Sr2AlSi2O6N (space group P-421m, #113) by an estimate of Ce³⁺'s light (PBEsol ΔSCF and a learned potential's force constants) → estimated Ce³⁺ Stokes shift 0.11 eV, estimated spectral width of each of the two luminescence bands of trivalent cerium at 300 K 139 meV